Calculated properties

| compound | space group | case | functional | remark | calculated bandgap [eV] | expt. |
|---|---|---|---|---|---|---|
| Mn₂IrRh₂PtAl₂ | P-4m2 | P-4m2 atomic arrangement with 67% mixed pairs | HSEsol | - | 0.00 | - |
| LuGaH₄F₂ | I4/mmm | - | B3PW91 | - | 3.59 | - |
| Y₂Ru₂O₇ (yttrium ruthenium oxide) | Fd-3m | uniaxial [001] strain of -0.5% | DFT (r2SCAN) | - | 0.00 | - |
| WPtS₃Se | Pm | - | vdW-DF-cx | - | 0.00 | - |
| MgMnSe2 | P-4m2 | at 6 GPa | WC | - | 0.34 | - |
| Hf₃SSe₃Te₂ | Cm | uniaxial [010] strain of -2.25% | rev-vdW-DF2 | - | 0.00 | - |
| InAlPAs | I41md | - | hybrid DFT (HSE06) | - | 0.00 | - |
| SnSeO | P3₁ | - | DD-r2SCANH | - | 2.49 | - |
| CoAg | P4/nmm | - | HISS | - | 0.00 | - |
| AlNb₂Mo intermetallic | Immm | - | hybrid DFT (HSE06) | - | 0.00 | - |
| SbGaO₂Se | P4mm | +1.5% biaxial (001) strain at constant perpendicular cell length | MS2 | - | 0.63 | - |
| GaB₃N₂Sb₂ | Pm | - | hybrid DFT (HSE06) | - | 0.00 | - |
| Ir₂Ni intermetallic | P-3m1 | +1.5% biaxial (11-20) strain at constant perpendicular cell length | HSE12s | - | 0.00 | - |
| C24H16 | P21 | at 8 GPa | HSE06+D3(BJ) | - | 0.64 | C24H16 (P21): optical gap 2.21 eV (film, UV-vis absorption onset) |
| Ag₇Zr₆F₃₁ (silver zirconium fluoride) | R-3 | uniaxial [11-20] strain of -0.5% | DFT (PBEsol) | - | 2.63 | - |
| CsPdC₂N₂Br | I4/mmm | pressurized to 2 GPa | hybrid DFT (HSE06) | - | 2.55 | - |
| PtIn2GeO6 | R3 | +3.6% uniaxial strain along [0001], other dimensions held | DFT (r2SCAN) | - | 0.00 | - |
| TiRh₂Al intermetallic | Fm-3m | - | hybrid DFT (HSE06) | - | 0.00 | - |
| Ag2CdGeTe3S | Cm | Cm order with 50% unlike pairs | DFT (PBEsol) | doubtful: the gap is so narrow that the bands may be crossed or inverted | 0.06 | - |
| Ta2Ag2C | R-3m | - | BEEF-vdW | - | 0.00 | - |
| PdAuSb4 | P4/mmm | - | DFT (PBEsol) | - | 0.00 | - |
| KRhSe₂ (potassium rhodium selenide) | R-3m | - | hybrid DFT (HSE06) | - | 1.84 | - |
| Hf₂ReS₃Se₃ | Cm | - | hybrid DFT (HSE06) | - | 0.00 | - |
| ordered LaTiHf₀.₅Zr₀.₅Pt₂ | C222 | - | HSEsol+SOC | - | 0.00 | - |